First-principles data

At the DFT-HSE06 level, ordered InP0.6As0.4 in No. 8 (uniaxial strain ε = -1.5% along [001]) shows a theoretical minimum direct energy gap of 0.909 eV. Experiment gives InP0.6As0.4 (alloy, F-43m) a band gap of 0.93 eV (film, 4 K, photoluminescence).
At the GW (G0W0 from PBE) level, cuprite (Cu2O) (uniaxial strain ε = +3% along [111]) shows a theoretical minimum direct energy gap of 0.990 eV. In experiments on unstrained Cu2O (cuprite, cubic Pn-3m), the optical gap is 2.0 eV (single crystal, 300 K, Cu K-edge RIXS).
According to DFT-PBE, a two-dimensional structure of ordered GaTe0.5Se0.25S0.25 has a theoretical minimum direct energy gap of 1.024 eV.
According to DFT (LDA), MoW2O9 in No. 65 has a theoretical minimum direct energy gap of 0.976 eV.
At the DFT-PBE level, rhombohedral BiAlO3 shows a theoretical minimum direct energy gap of 2.801 eV.
According to DFT (LDA), AuCl in No. 141 has a theoretical minimum direct energy gap of 1.381 eV.
According to AM05, ZrCaO3 in No. 99 (in the unit cell of PbZrO3) has a theoretical minimum direct energy gap of 3.529 eV.
At the GW (G0W0 from PBE) level, LuLaO3 in No. 156 (remark: doubtful) shows a theoretical minimum direct energy gap of 5.465 eV. Experiment gives LuLaO3 (perovskite, Pnma) an optical gap of 5.6 eV.
According to DFT-PBEsol, Ba2PbTiO6 in Pmm2 (-1.2% uniaxial strain along [100]) has a theoretical minimum direct energy gap of 0.927 eV.
At the DFT-r2SCAN level, Na2Se in No. 194 shows a theoretical minimum direct energy gap of 1.869 eV.
At the HSE06@PBE level, Ruddlesden-Popper ZrSr2O4 in No. 139 shows a theoretical minimum direct energy gap of 5.318 eV.
At the PBE+D3(BJ) level, ordered Sn0.25Si0.5Ge0.25Se2 in No. 3 shows a theoretical minimum direct energy gap of 1.286 eV.
According to r²SCAN0, stannite-type SnHgCu2Se4 (uniaxial strain ε = +3% along [001]) has a theoretical minimum direct energy gap of 1.114 eV. Measurements on unstrained SnHgCu2Se4 (stannite, I-42m) find a band gap of 0.17 eV (300 K, direct).
According to rev-vdW-DF2, ZnTe in No. 186 (uniaxial strain ε = -0.5% along [0001]) has a theoretical minimum direct energy gap of 1.293 eV. When unstrained ZnTe (F-43m) is measured, the band gap is 2.26 eV (bulk).
According to GFN1-xTB (tight binding), GeSi5C6 in No. 8 (in the unit cell of PbSi5C6) has a theoretical minimum direct energy gap of 2.273 eV.
According to DFT-PBEsol, B20 RuSi (biaxially strained by -2.25% in the (001) plane, cell otherwise fixed) has a theoretical minimum direct energy gap of 0.290 eV. Experiment gives unstrained RuSi (P213) a band gap of 0.26 eV (electrical transport).